Calculated properties

When NaCl-type scandium monophosphide is calculated with MS2, the cell volume per atom is 18.8 Å3/atom. In the lab, it shows a volume of 18.74 Å³/atom (diffraction). We ran DFT-HSE06 on tetragonal V₂WIn in P4/mmm and found that its Voigt–Reuss–Hill shear modulus is 83.83 GPa, its isotropic Young's modulus in the Voigt–Reuss–Hill (VRH) scheme is 213.8 GPa, its C11 is 226.3 GPa, its C12 is 145.8 GPa, its C13 is 107.2 GPa and its C33 is 255.2 GPa. When tetragonal Ca₂WSeO₈ in I4̄ is calculated with DFT-PBEsol, the formation enthalpy is -2.22 eV atom⁻¹. When monoclinic Ga₂InNAs₂ in Cm is calculated with r2SCAN+rVV10, the density of states N(E) averaged over approximately E_F ± 0.4 eV is 0.057 states/eV per atom. We ran DFT-PBEsol on monoclinic Au₆Bi₃Te₂Se in Cm and found that its density of states N(E) averaged over approximately E_F ± 0.4 eV is 0.410 states/eV per atom, its Voigt–Reuss–Hill shear modulus is 20.81 GPa, its isotropic Young's modulus in the Voigt–Reuss–Hill (VRH) scheme is 57.57 GPa, its Hill-averaged Poisson ratio is 0.383, its longitudinal sound velocity v_l (polycrystalline) is 2.963 km/s and its v_t (polycrystal) is 1.291 km/s. We ran DFT-PBEsol on Ga4AlP4As in Imm2 (+0.8% biaxial strain in the (010) plane) and found that its E_strain is 1.439 meV per atom and its average in-plane stress (tensile positive) is 1.384 GPa. We ran PBEsol+DMFT on tetragonal CaNi₂Sn₂O₇ in I4/mmm (remark: not the ground state) and found that its largest paramagnetic-state d-shell local moment at long times is 1.887 μ_B and its largest instantaneous d-shell magnetic moment is 1.916 μ_B. When orthorhombic Ta₂MoB₄ in Immm is calculated with DFT-PBEsol (remark: without LO-TO splitting), the top zone-centre optical mode is 811 cm-1. When rhombohedral Sn₃C₃Pb₂ in R3m is calculated with DFT-r2SCAN, the formation enthalpy is 0.76 eV atom⁻¹. When tetragonal ordered AlP₀.₂₅As₀.₅Sb₀.₂₅ in I4̄2m is calculated with DD-RSH-CAM, the calculated min. direct gap is 1.813 eV. We ran DFT-HSE06 on monoclinic Zr₆In₃CAs₂ in Cm and found that its cell volume per atom is 21.1 Å3/atom. When monoclinic Li₆YLuSb₄ in C2/m is calculated with DFT-HSE06, the calculated band-gap energy is 0.17 eV. When rhombohedral GeSc₂Te₄ in R3̄m (+1% isotropic strain within the (0001) plane) is calculated with rVV10, the cell volume per atom is 30.5 Å3/atom. When Sc3Ir3Rh3Al2Ga in Imm2 is calculated with AM05, the density of states N(E) averaged over approximately E_F ± 0.4 eV is 0.241 states/eV per atom. We ran MACE-MPA-0 (machine-learned potential) on monoclinic RuPt₅Al₆ in C2/m and found that its bulk modulus K is 188 GPa. When L12 TaRh₃ is calculated with DFT-r2SCAN, the electron-phonon coupling strength λ is 0.237 and the electronic mean free path ℓ at 300 K is 13.87 nm. We ran revTPSS on trigonal lithium indium ditelluride in P3̄m1 (at a pressure of 6 GPa) (remark: doubtful: the gap is so narrow that the bands may be crossed or inverted) and found that its calculated min. direct gap is 1.107 eV. Measurements on LiInTe2 (tetragonal, I-42d) at ambient pressure find a band gap of 1.5 eV (direct). We ran PET-OMat-S (machine-learned potential) on tetragonal BePbZn₂S₄ in I4̄2m (fixed BeHgZn₂S₄ cell) and found that its lowest optical phonon frequency at Γ (imaginary shown as negative) is 30.91 cm-1. We ran PET-OMAD-S (machine-learned potential) on monoclinic ordered In₀.₂₅Al₀.₇₅N in Pm (-2% isotropic strain within the (010) plane) and found that its E_strain is 10.24 meV per atom and its average in-plane stress (tensile positive) is -6.941 GPa. We ran DFT-PBEsol on tetragonal ordered K₀.₅Na₀.₅TlSi in P4mm and found that its calculated band-gap energy is 0.00 eV. We ran DFT-PBEsol on LiBaF3 in Pm-3m and found that its calculated band-gap energy is 6.61 eV. In experiments on LiBaF3 (Pm-3m), the optical gap is 10.08 eV (single crystal, VUV absorption edge). When orthorhombic TaWNb₂P₄ in Fmm2 is calculated with PBEsol+DMFT, the largest paramagnetic-state d-shell local moment at long times is 0.073 μ_B, the largest instantaneous d-shell magnetic moment is 1.712 μ_B and the mass enhancement factor is 1.042. We ran GFN1-xTB (tight binding) on orthorhombic ordered GaP₀.₇₅Sb₀.₂₅ in Amm2 and found that its cell volume per atom is 23.9 Å3/atom. When tetragonal germanium(IV) oxide (sheared by +4.5% between the [001] and [100] axes) is calculated with DFT-HSE06, the calculated min. direct gap is 3.831 eV, the E_strain is 9.269 meV per atom and the stress in shear is 7.094 GPa. In the lab, unstrained GeO2 (rutile, P42/mnm) shows a band gap of 4.68 eV (10 K, optical absorption). When monoclinic MgPbHg₂S₄ in Cm is calculated with DFT-HSE06, the m_e* is 0.20 m_0. We ran PBEsol+D3(BJ) on Au2ZnSiS2Te2 in C2 and found that its formation enthalpy is -0.17 eV atom⁻¹. We ran DFT-r2SCAN on tetragonal RbFeSe₂ in I4̄m2 (remark: not the ground state; doubtful: it relaxed to a cell whose proportions differ from the given one's by over 8%) and found that its cell volume per atom is 28.1 Å3/atom. When rhombohedral Ag₅Sn in R32 is calculated with PET-MAD-S 1.6 (machine-learned potential), the Voigt–Reuss–Hill shear modulus is 24.65 GPa, the isotropic Young's modulus in the Voigt–Reuss–Hill (VRH) scheme is 67.39 GPa, the C11 is 117.1 GPa, the C12 is 77.78 GPa, the C13 is 59.21 GPa and the C33 is 134.9 GPa. We ran DFT-r2SCAN on SrIrGe2 in R-3m and found that its calculated band-gap energy is 0.00 eV. We ran DFT-r2SCAN on KGaSe2 in I4/mcm and found that its harmonic mean of the directional hole effective masses is 0.785 m_0. We ran SCAN on tetragonal ZrInZn₂ in I4̄m2 and found that its formation enthalpy is -0.15 eV atom⁻¹. We ran DFT-PBEsol on orthorhombic Nb₅Ag in Cmmm and found that its cell volume per atom is 17.4 Å3/atom.